Computed values

Ga7AlSb8 (Pmm2), neutral Al-on-Ga antisite (site 2 of 5), 32-atom cell / HSE06 / calculated maximum gap around the Fermi energy: 0.885 eV / calculated E_LUMO − E_HOMO: 0.885 eV
Mo3Ni2O8 (P63mc, hexagonal), substitutional Cr impurity at the Ni site (Cr_Ni) (4-fold site), 1-in-4 replacement / HSE06 (remark: doubtful) / calculated maximum gap around the Fermi energy: 1.174 eV / calculated E_LUMO − E_HOMO: 1.174 eV / maximum local spin moment: 3.491 μB [lab value: undoped Mo3Ni2O8 (polar hexagonal A2Mo3O8 (kamiokite type), P63mc): band gap 1.7 eV (single crystal, optical transmittance)]
HgS3TeZn3 (Cm, monoclinic), substitutional Cd impurity at the Hg site (Cd_Hg), 1-in-4 replacement / DD-r²SCANH / calculated maximum gap around the Fermi energy: 1.240 eV / calculated E_LUMO − E_HOMO: 1.240 eV
Al7AsGaP7 (Cm, monoclinic), substitutional Sn impurity at the Al site (Sn_Al) (site 1 of 7), 1-in-14 replacement / HSE06 / calculated maximum gap around the Fermi energy: 2.030 eV / calculated E_LUMO − E_HOMO: 0.000 eV
Mo2NaO8Rb3 (P-3m1, trigonal), substitutional W impurity at the Mo site (W_Mo), 1-in-6 replacement / DD-PBE0 / calculated maximum gap around the Fermi energy: 8.107 eV / calculated E_LUMO − E_HOMO: 8.107 eV [lab value: undoped Mo2NaO8Rb3 (P-3m1): optical gap 4.84 eV (UV-vis-NIR diffuse reflectance edge)]
In6GaP7 (Imm2) / HSE06 / calculated maximum gap around the Fermi energy: 1.478 eV / calculated E_LUMO − E_HOMO: 1.478 eV
Ba3Nb2O9Sr (P-3m1, trigonal), substitutional Lu impurity at the Ba site (Lu_Ba) (12-fold site), 1-in-9 replacement / PBEsol (remark: doubtful: the moment doesn't fit the electron count, so bands are partly filled on this k-mesh) / calculated maximum gap around the Fermi energy: 2.920 eV / calculated E_LUMO − E_HOMO: 0.000 eV
chalcopyrite AlCuSe2 (I-42d, tetragonal), substitutional Mn impurity at the Al site (Mn_Al), 1-in-8 replacement / HSEsol / calculated maximum gap around the Fermi energy: 1.899 eV / calculated E_LUMO − E_HOMO: 0.000 eV / total spin magnetic moment of the cell: 4 μB / maximum local spin moment: 4.361 μB [lab value: undoped AlCuSe2 (chalcopyrite, I-42d): band gap 2.7 eV (298 K)]
HfS3Se7Sn4 (P3m1, trigonal) / r²SCAN+D3(BJ) / calculated maximum gap around the Fermi energy: 0.498 eV / calculated E_LUMO − E_HOMO: 0.498 eV
Ca2HfO4 (Pbam), Bi substituting for Hf, 1 in 4 / HSE06 (remark: doubtful: the run may have ended in a false, metastable or unconverged electronic or spin state) / calculated maximum gap around the Fermi energy: 2.619 eV / calculated E_LUMO − E_HOMO: 0.000 eV / total spin magnetic moment of the cell: 0.333 μB / maximum local spin moment: 0.063 μB
RhTaO4 (P2/c), Mn substituting for Rh, 1 in 4 / r2SCAN / calculated maximum gap around the Fermi energy: 0.338 eV / calculated E_LUMO − E_HOMO: 0.338 eV
BaF6Pb (R-3m, rhombohedral), substitutional O impurity at the F site (O_F), 2.08% O-doped / PBE0-1/3 / calculated maximum gap around the Fermi energy: 6.186 eV / calculated E_LUMO − E_HOMO: 6.186 eV / total spin magnetic moment of the cell: 1 μB / maximum local spin moment: 0.916 μB
γ-Ba4O9Ta2 (P63/m, hexagonal) / r²SCAN+D3(BJ) / calculated maximum gap around the Fermi energy: 4.592 eV / calculated E_LUMO − E_HOMO: 4.592 eV
Ba2SrB2O6 (C2/m), neutral B vacancy, 33-atom cell / r²SCAN+rVV10 / calculated maximum gap around the Fermi energy: 1.975 eV / calculated E_LUMO − E_HOMO: 1.101 eV
Lu2O6ScY (R3, rhombohedral) / DD-RSH-CAM / calculated maximum gap around the Fermi energy: 7.593 eV / calculated E_LUMO − E_HOMO: 7.593 eV
MgCd5SeTe5 (Pm) / HSE06 / calculated maximum gap around the Fermi energy: 1.659 eV / calculated E_LUMO − E_HOMO: 1.659 eV